Simulation summary

r2SCAN+rVV10 predicts that BGaP2 (No. 187) has a theoretical band gap of 0.72 eV.

HSE gives ordered GeTe0.5Se0.5 (No. 26) (under biaxial strain of -1.2% in the (001) plane) (remark: doubtful: the step to a band edge, which was taken from another method's bands, may not hold here) a theoretical band gap of 0.84 eV.

GGA-PBEsol predicts that SZn (No. 186) (under biaxial strain of +1.6% in the (0001) plane) has a theoretical band gap of 1.92 eV. In experiments on unstrained SZn (sphalerite, F-43m), the band gap is 3.7 eV (0 K).

PBE+D3 predicts that GaAl2Sb2As (Imm2) (+1.5% biaxial strain in the (001) plane) has a theoretical band gap of 0.48 eV.

DFT-LDA gives SnSiO4 (P21) a theoretical band gap of 2.41 eV.

r2SCAN+rVV10 gives MoNb2S8W (No. 187) (ε = +1% along [11-20], all other strain components zero) a theoretical band gap of 0.00 eV.

optB86b-vdW predicts that AuGa2 (Fm-3m) has a theoretical band gap of 0.00 eV. As measured, it has a band gap of 0 eV (CaF2 type, a metal, no gap).

GGA-PBE gives O4SiTi (No. 216) a theoretical band gap of 4.13 eV.

r²SCAN gives ZrNb5C6 (C2/m) a theoretical band gap of 0.00 eV.

HSE06@PBE gives BaHf2O6Sr (No. 123) a theoretical band gap of 5.47 eV.

GGA-PBE predicts that AgAsClNi (No. 160) (under biaxial strain of -0.8% in the (0001) plane) has a theoretical band gap of 0.00 eV.

GW (G0W0 from PBE) predicts that AlN (No. 225) (under biaxial strain of -1.6% in the (111) plane) has a theoretical band gap of 6.26 eV. In experiments on unstrained AlN (P63mc), the band gap is 6.0 eV (direct).

HSE06@PBE gives Ge2SSe (P21/m) (-2.4% uniaxial strain along [100], other dimensions held) a theoretical band gap of 1.15 eV. As measured, unstrained Ge2SSe (alloy, Pnma) has a band gap of 1.38 eV (polarised absorption and photoreflectance).

GW (G0W0 from PBE) gives wurtzite MgTe (under biaxial strain of -3% in the (0001) plane) a theoretical band gap of 3.65 eV. Experiment gives unstrained MgTe (β, wurtzite, P63mc) a band gap of 3.49 eV (direct).

GGA-PBEsol gives CdMgSSe (P3m1) (+1.5% biaxial strain in the (0001) plane) a theoretical band gap of 1.51 eV.

LAK gives Al2CuPt (No. 8) a theoretical band gap of 0.00 eV.